Calculated properties

ordered In0.5Ga0.5As in Pmc2_1 was studied in r²SCAN+rVV10, where its G equals 36 GPa and its E equals 91 GPa.
Ta3HgP2S2 in P-6m2 was studied in DFT-r2SCAN, where its magnetic moment equals 0.00 μB/atom.
Within optB86b-vdW, BeBi in Pmma is found to have a formation energy of 0.22 eV atom⁻¹.
Li2HfVO4 in I-4m2 was studied in r²SCAN+U, where its calculated minimum direct band gap equals 1.66 eV and its bandgap calculated with spin–orbit coupling (SOC) equals 1.26 eV.
ZnFe2(SeO4)4 in P-1 was studied in r²SCAN+U (remark: the magnetic order is undecided), where its maximum local magnetic moment equals 4.04 μ_B, its magnetic polarization J equals 0.00 T and its FM stabilisation energy against the most favourable competing order equals -2 meV per magnetic atom.
Within r²SCAN+U, Ag2Ni3O6 in C2/m is found to have a volume of 11.8 Å3/atom.
A-type Nd2O3 was studied in DFT-HSE06 (remark: 4f levels left out), where its calculated minimum direct band gap equals 5.68 eV. In experiments on Nd2O3 (C-form, Ia-3), the optical gap is 4.0 eV (film, 298 K, UV absorption edge).
Within DFT-r2SCAN, AuScO2 in R-3m is found to have a mass density of 8.24 g/cm^3, an energy above the convex hull of competing phases of 18 meV atom⁻¹ and a cohesive energy of 5.71 eV atom⁻¹.
Within DFT-HSE06, X2 phase Y2SiO5 is found to have a calculated minimum direct band gap of 6.51 eV and a bandgap calculated with spin–orbit coupling (SOC) of 6.51 eV. As measured, it has an optical gap of 6.69 eV (8 K).
Within DFT-r2SCAN, ordered MgSiAs1.5P0.5(30-1) surface in C2 is found to have a surface formation energy of 0.78 J m⁻².
The (311) surface of K4SnO in F-43m was studied in DFT-r2SCAN, where its surface formation energy equals 0.12 J m⁻².
Within r²SCAN+rVV10, Rh2SnTe in P2_1/m is found to have a mass density of 10.07 g/cm^3, an energy above the convex hull of competing phases of 39 meV atom⁻¹, a cohesive energy of 4.85 eV atom⁻¹ and a Fermi-level density of states of 0.50 per eV per atom.